DFT results

With GGA-PBE, we obtain for cubic CeB$_3$C$_3$ (space group Pm$\bar{3}$n) a shear elastic modulus of 163.6 GPa and an E of 403 GPa.

Calculations on cubic platinum diarsenide (PtAs$_2$) (space group Pa$\bar{3}$) with r2SCAN+rVV10 yield a shear elastic modulus of 101 GPa and an E of 251 GPa.

Calculations on trigonal KLiIr$_2$Te$_4$ (space group P$\bar{3}$m1) with r²SCAN yield a shear elastic modulus of 33 GPa and an E of 82 GPa.

Calculations on rhombohedral magnesium metagermanate (MgGeO$_3$) (space group R3c) with r²SCAN yield a shear elastic modulus of 119 GPa and an E of 300 GPa.

Calculations on Ca2PbSnTe4 (space group P4/mmm) with r²SCAN yield a shear elastic modulus of 25 GPa and an E of 63 GPa.

Calculations on B2 TiCo (space group Pm$\bar{3}$m) (spin-unpolarized) with r²SCAN yield a shear elastic modulus of 27 GPa and an E of 79 GPa. As measured, TiCo (Pm-3m) has a shear modulus of 54 GPa and a Young's modulus of 143 GPa.

With GGA-PBE, we obtain for Zr2TiW3 (space group Cmcm) a shear elastic modulus of 55 GPa and an E of 149 GPa.

With GGA-PBE, we obtain for PrFe2B6 (space group Pmma) a shear elastic modulus of 163 GPa and an E of 386 GPa.

With r²SCAN, we obtain for WOs3Ir (space group P21/m) a shear elastic modulus of 244 GPa and an E of 607 GPa.

Calculations on hexagonal titanium monocarbide (TiC) (space group P6$_3$/mmc) with r²SCAN yield a shear elastic modulus of 151 GPa and an E of 378 GPa. In experiments on TiC (Fm-3m), the shear modulus is 186 GPa (single crystal, 298 K, carbon-deficient, C/Ti 0.91) and the Young's modulus is 430 GPa (whisker).

With r²SCAN, we obtain for cubic GdPtSn (space group F$\bar{4}$3m) a shear elastic modulus of 30 GPa and an E of 82 GPa.

With r²SCAN, we obtain for tetragonal La$_2$Bi (space group I4/mmm) a shear elastic modulus of 27 GPa and an E of 69 GPa.

Calculations on triclinic BiC$_6$F$_3$ (space group P$\bar{1}$) with r2SCAN+rVV10 yield a shear elastic modulus of 63 GPa and an E of 154 GPa.

Calculations on Ni4BeGe (space group P4/mmm) with r²SCAN yield a shear elastic modulus of 103 GPa and an E of 266 GPa.

Calculations on hexagonal TlBiPo$_2$ (space group P6$_3$/mmc) with r2SCAN+rVV10 yield a shear elastic modulus of 15 GPa and an E of 40 GPa.

With r²SCAN, we obtain for GdCo2B2 (space group I4/mmm) a shear elastic modulus of 108.9 GPa and an E of 264 GPa.

With GGA-PBE, we obtain for orthorhombic Ta$_2$Ni (space group Fddd) a shear elastic modulus of 75.6 GPa and an E of 203 GPa.

With r²SCAN, we obtain for AuCu3-type YTl$_3$ (space group Pm$\bar{3}$m) a shear elastic modulus of 17.1 GPa and an E of 46 GPa.

With r²SCAN, we obtain for tetragonal Mg$_2$Pt (space group I4/mcm) a shear elastic modulus of 43.3 GPa and an E of 109 GPa.

With GGA-PBE, we obtain for rhombohedral HgNiMn$_2$O$_6$ (space group R$\bar{3}$) a shear elastic modulus of 27 GPa and an E of 77 GPa.

Calculations on Ti3AlN (space group Cmcm) with r²SCAN yield a shear elastic modulus of 110 GPa and an E of 268 GPa.

With r²SCAN, we obtain for YbMgSn (space group P63mc) a shear elastic modulus of 35.6 GPa and an E of 84 GPa.

Calculations on RhZn (space group Pm-3m) with GGA-PBE yield a shear elastic modulus of 73.9 GPa and an E of 194 GPa.

Calculations on BaMo(PO4)2 (space group C2/m) with r2SCAN+rVV10 yield a shear elastic modulus of 38 GPa and an E of 97 GPa.

Calculations on tetragonal BaNdTi$_2$O$_6$ (space group P4/mmm) with GGA-PBE yield a shear elastic modulus of 94 GPa and an E of 239 GPa.

With r²SCAN, we obtain for hexagonal Eu$_2$Ni$_3$Ir (space group P6$_3$/mmc) a shear elastic modulus of 49 GPa and an E of 130 GPa.

With r²SCAN, we obtain for orthorhombic ScZr$_6$In (space group Pmmn) a shear elastic modulus of 42 GPa and an E of 109 GPa.

With GGA-PBE, we obtain for cubic lithium iodide (LiI) (space group I$\bar{4}$3m) a shear elastic modulus of 2.6 GPa and an E of 7 GPa. In the lab, LiI (NaCl structure, Fm-3m) shows a Young's modulus of 27.45 GPa (polycrystal, 298 K, Voigt-Reuss-Hill average of single-crystal constants, from single-crystal elastic constants). In the lab, LiI (rock salt, Fm-3m) shows a shear modulus of 10.89 GPa (single crystal, 295 K, Hill average of single-crystal constants, ultrasonic pulse).

Calculations on Mo2AlSi3 (space group C2) with r²SCAN yield a shear elastic modulus of 133 GPa and an E of 328 GPa.

With r²SCAN, we obtain for half-Heusler ScPtSb (space group F-43m) a shear elastic modulus of 60.3 GPa and an E of 156 GPa.

With r2SCAN+U, we obtain for alpha-lithium pentaferrite a shear elastic modulus of 75 GPa and an E of 196 GPa.

With r2SCAN+rVV10, we obtain for orthorhombic TlBaInThTe$_5$ (space group Cmc2$_1$) a shear elastic modulus of 14 GPa and an E of 36 GPa.